DFT results

PET-OMat-S (machine-learned potential) predicts that Mg₃Cd₄SeTe₆ (Cm) has a formation energy of -0.7 eV/atom. DFT (PBEsol) gives a two-dimensional (2D) nanosheet of ordered In₀.₇₅Ga₀.₂₅S (-1% biaxial strain in its plane) (remark: doubtful) an electron affinity of 4.4 eV. DFT (PBE) gives Sr3Bi2O8 (R-3m) (on the lattice of Sr3V2O8) a mean electron effective mass of 0.23 m_e. MACE-MPA-0+D3(BJ) (machine-learned potential) predicts that BiInTa₂Se₈ (P2) (at 2 GPa) has a volume of 24 Å³/atom. DFT (PBE) gives δ′-NbN a density of states within about 0.2 eV of the Fermi level of 0.206 states/eV per atom and a mean Fermi velocity of 4.484 10⁵ m/s. DFT-LDA predicts that CuAu-ordered Ga₀.₅Al₀.₅As (P4̄m2) (-3% uniaxial strain along [100]) has a lattice constant c of 5.689 Å, a density of 4.694 g/cm³, a mean distance to the nearest neighbour of 2.411 Å, a shortest distance from As to its first shell of neighbours of 2.409 Å, a longest distance from As to its first shell of neighbours of 2.431 Å and a mean transverse strain of 0.731 %. LAK gives a sheet of PbSnO2 (+2% biaxial strain in its plane) a computed smallest direct gap of 2.544 eV. PET-OMat-S (machine-learned potential) predicts that ZrBrCl (P4/nmm) has a formation energy of -1.1 eV/atom. MS2 predicts that a two-dimensional (2D) nanosheet of NbTe₂ has a work function of 4.7 eV. SevenNet-0 (machine-learned potential) predicts that Ga4Sb3P (P-43m) (on the lattice of Ga4As3P) has a bulk modulus of 111 GPa. MACE-MPA-0 (machine-learned potential) gives ordered Mg₀.₂₅Cd₀.₇₅S (R3m) (+2.4% uniaxial strain along [0001]) a volume of 26 Å³/atom. Measurements on SiO2 (P42/mnm) find an optical gap of 8.75 eV (single crystal, 290 K, optical absorption threshold). WC predicts that SiO₂ (Fd3̄m) has a computed smallest direct gap of 5.544 eV. rVV10 gives Ge₂InGaTe₅ (P3m1) (at 1 GPa) a lattice constant a of 4.244 Å, a lattice constant c of 16.69 Å, a density of 6.173 g/cm³, a mean distance to the nearest neighbour of 2.912 Å, a shortest distance from In to its first shell of neighbours of 2.924 Å and a longest distance from In to its first shell of neighbours of 3.151 Å. PW91 predicts that rock salt LaO (Fm3̄m) has a volume of 17 Å³/atom. SCAN gives TiAl₃ (I4/mmm) (on the lattice of CuAl3) a density of states within about 0.2 eV of the Fermi level of 0.626 states/eV per atom and a mean Fermi velocity of 3.492 10⁵ m/s. vdW-DF2 gives a two-dimensional (2D) nanosheet of NiClI (+0.5% biaxial strain in its plane) a largest spin moment on one atom of 1.386 μB, an energy relative to the unstrained cell of 0.366 meV/atom and a mean in-plane stress, positive in tension of 0.245 N/m.